Formula, Space group, Case, Functional, Remark, Result, observed
Pd₂In₃, P3̄m1, -2.4% biaxial strain in the (0001) plane, TM, -, density of states within about 0.2 eV of the Fermi level 0.267 states/eV per atom, -
RbBiSTe, R3m, -, LMBJ, -, electron effective mass 0.24 electron masses, -
ScRh₂NiB, P4/mmm, -, MACE-MPA-0 (machine-learned potential), without LO-TO splitting, highest zone-center phonon 534 cm⁻¹, -
ZrW3S7Se, P3m1, -, r²SCAN+rVV10+SOC, -, density of states within about 0.4 eV of the Fermi level 0.349 states/eV per atom, -
Ba₂AlTaO₆, Fm3̄m, +1% uniaxial strain along [001], PET-OMAD-S+D3(BJ) (machine-learned potential), -, volume 12.4 Å³ per atom, -
Sc₃ZnN, P6₃/m, -, DFT (PBEsol), -, elastic constant C33 188.4 GPa; elastic constant C44 12.48 GPa; Poisson's ratio (Hill average) 0.326, -
Al₂STe₂, Imm2, -, WC, -, electron effective mass 0.38 electron masses, -
LiCa₂AsO, P4/mmm, -, MACE-MPA-0 (machine-learned potential), -, volume 18.3 Å³ per atom, -
CTiV, P3m1, 1 + 1 superlattice, PET-MAD-S 1.6 (machine-learned potential), doubtful: the cell is unstable against strain in DFT, bulk modulus 166 GPa, -
HfPb₂GeO₈, Cmm2, -, SevenNet-l3i5 (machine-learned potential), -, formation energy -1.64 eV per atom, -
CaCdAsH, P6₃mc, -, r2SCAN meta-GGA, -, formation energy -0.70 eV per atom, -
In3N2As, P63mc, -, DFT (PBEsol), -, volume 19.1 Å³ per atom, -
ScNb₂Zn₆, P6/mmm, -, DFT (PBEsol), -, elastic constant C33 203.1 GPa; elastic constant C44 82.39 GPa; Poisson's ratio (Hill average) 0.237; longitudinal speed of sound in a polycrystal 5.620 km/s; transverse speed of sound in a polycrystal 3.298 km/s; elastic Debye temperature 437.6 K, -
LaInS₂, Amm2, -, DFT-LDA, -, volume 22.3 Å³ per atom, -
AuNi₂Sn, P4/mmm, -, r2SCAN meta-GGA, -, formation energy -0.04 eV per atom, -
ordered Mg₀.₄Cd₀.₆S, R3m, at 0.5 GPa, r2SCAN meta-GGA, -, volume 24.1 Å³ per atom, -
LaPtIrGe2, I-4m2, -, N12, -, density of states within about 0.2 eV of the Fermi level 0.645 states/eV per atom, -
9R-BaRuO3, R-3m, +0.8% uniaxial strain along [0001], PET-MAD-S 1.6 (machine-learned potential), -, volume 13.8 Å³ per atom, unstrained BaRuO3 (R-3m): volume 13.78 Å³/atom (diffraction)
Ni₃In₂Ge, P6/mmm, -1.6% biaxial strain in the (11-20) plane, HSE06 hybrid DFT, -, theoretical band gap 0.00 eV, -
Mg₂ZrCu₄Ge, P4/mmm, -, SevenNet-0 (machine-learned potential), -, lowest optical phonon at the zone centre (negative if imaginary) 32.40 cm⁻¹, -
KHI₂, I4/mcm, -, HSE06 hybrid DFT, -, bulk modulus 9 GPa, -
B31 NiSi, -, +0.75% uniaxial strain along [010], HISS, -, volume 11.6 Å³ per atom, unstrained NiSi (Pnma): volume 12.10 Å³/atom (diffraction)
YIr₂Zn, R3m, -, DFT (PBEsol), -, theoretical band gap 0.00 eV, -
ordered In₀.₅Ga₀.₅As₀.₅Sb₀.₅, P4mm, -0.75% biaxial strain in the (001) plane, DFT (PBEsol), -, volume 25.0 Å³ per atom, -